{"formula": "Nb2CAs MAX phase", "sg": "P63/mmc", "xc": "DFT-PBE", "density of states within about 0.2 eV of the Fermi level [states/eV per atom]": 0.355}
{"formula": "hexagonal Na3P", "sg": "P63/mmc", "case": "-2% biaxial strain in the (0001) plane", "xc": "DFT-r2SCAN", "energy relative to the unstrained cell [meV/atom]": 4.706, "mean in-plane stress, positive in tension [GPa]": -1.668}
{"formula": "trigonal CaSi2Ge2", "sg": "P-3m1", "xc": "PBE+D3(BJ)", "density of states within about 0.2 eV of the Fermi level [states/eV per atom]": 0.261}
{"formula": "tetragonal TiNbRu2", "sg": "P4/mmm", "xc": "TPSS", "density of states within about 0.2 eV of the Fermi level [states/eV per atom]": 0.731, "mean Fermi velocity [10⁵ m/s]": 3.535}
{"formula": "tetragonal BAlP2", "sg": "P-4m2", "xc": "DFT-PBEsol", "volume [Å³/atom]": 15.7}
{"formula": "hexagonal ordered Si0.5Ge0.5", "sg": "P-6m2", "case": "+3.6% biaxial strain in (0001), no Poisson relaxation", "xc": "DFT-r2SCAN", "mean distance to the nearest neighbour [Å]": 2.425, "shortest distance from Ge to its first shell of neighbours [Å]": 2.465, "longest distance from Ge to its first shell of neighbours [Å]": 2.495}
{"formula": "tetragonal TiTaW2", "sg": "P4mm", "xc": "optB88-vdW", "energy of formation [eV/atom]": -0.03}
{"formula": "orthorhombic BN", "sg": "Fmm2", "xc": "HSE06@PBE", "calculated smallest direct gap [eV]": 5.916, "experiment": "BN (hexagonal layered, P63/mmc): smallest direct gap = 6.36 eV (film, 300 K, photocurrent excitation spectroscopy)"}
{"formula": "tetragonal ordered Ga0.5Al0.5P", "sg": "P-4m2", "xc": "DFT (LDA)", "hole mass (harmonic mean over directions) [m_e]": 0.263}
{"formula": "hcp Ti", "case": "P = 15 GPa", "xc": "GFN1-xTB (tight binding)", "remark": "without LO-TO splitting", "top optical phonon [cm-1]": 337}
{"formula": "antiperovskite Sc3InB", "sg": "Pm-3m", "xc": "DFT-PBEsol", "volume [Å³/atom]": 19.9, "experiment": "volume = 18.96 Å³/atom (diffraction)"}
{"formula": "ScGaN2", "sg": "P3m1", "case": "-1% biaxial strain in the (0001) plane", "xc": "DFT-PBE", "hole mass (harmonic mean over directions) [m_e]": 2.610}
{"formula": "hexagonal ordered Zr0.5Hf0.5N", "sg": "P-6m2", "xc": "DFT-PBE", "energy of formation [eV/atom]": -1.80}
{"formula": "trigonal GaBP2", "sg": "P3m1", "xc": "GW (G₀W₀@PBE)", "calculated smallest direct gap [eV]": 1.794}
{"formula": "B1 PbS", "case": "+3.6% biaxial strain in (001), no Poisson relaxation", "xc": "PET-MAD-S 1.6 (machine-learned potential)", "energy relative to the unstrained cell [meV/atom]": 28.90, "mean in-plane stress, positive in tension [GPa]": 4.329}
{"formula": "fluorite-type CoSi2", "sg": "Fm-3m", "case": "at 2 GPa", "xc": "DFT-PBEsol", "calculated band gap [eV]": 0.00}